DFT results

At the rev-vdW-DF2 level, trigonal Ge₂PtS₂Te [P3m1] shows a cell volume per atom of 20.9 Å³ per atom. According to AM05, trigonal RbSrSbCl₆ [P312] has a cell volume per atom of 36.8 Å³ per atom. According to r2SCAN+D3(BJ), rhombohedral ZrS₂ [R-3m] has a cell volume per atom of 23.2 Å³ per atom. According to r²SCAN, hexagonal CsNbS₂ [P-6m2] has a cell volume per atom of 22.6 Å³ per atom. According to r2SCAN+D3(BJ), SO3 [P21/c] (+0.75% biaxial strain in the (001) plane) has a cell volume per atom of 13.1 Å³ per atom. Experimentally, unstrained SO3 (P21/c) has a volume of 13.78 Å³/atom (diffraction). At the HSE06+D3 level, trigonal TeP₂O₆F₂ [P-3] (+0.5% biaxial strain in the (0001) plane) shows a cell volume per atom of 14.6 Å³ per atom. According to OFR2, hexagonal ZrMgSi [P-6m2] has a cell volume per atom of 18.2 Å³ per atom. At the PBEsol level, orthorhombic ordered Sn₀.₅Si₀.₅O₂ [Cmmm] shows a cell volume per atom of 9.9 Å³ per atom. According to PET-OMat-S (machine-learned potential), monoclinic AgAl₅ [P2/m] has a cell volume per atom of 16.7 Å³ per atom. At the PBEsol level, orthorhombic BaPtSnGe₂ [Fmm2] shows a cell volume per atom of 22.9 Å³ per atom. At the SevenNet-l3i5 (machine-learned potential) level, hexagonal Nb₄C₂PS [P-6m2] shows a cell volume per atom of 13.9 Å³ per atom. According to LDA, monoclinic GaAlSe₃ [Cc] has a cell volume per atom of 23.7 Å³ per atom.